PET-OMAD-S (machine-learned potential) predicts that NaLi₃Br₄ in Pm3̄m has a transverse speed of sound in a polycrystal of 2.203 km/s and an elastic Debye temperature of 261.3 K.

Stillinger-Weber (force field) predicts that zinc-blende CdS (+4.5% biaxial strain parallel to (001)) has a volume of 26.2 Å³ per atom. In experiments on unstrained CdS (F-43m), the volume is 24.81 Å³/atom (diffraction).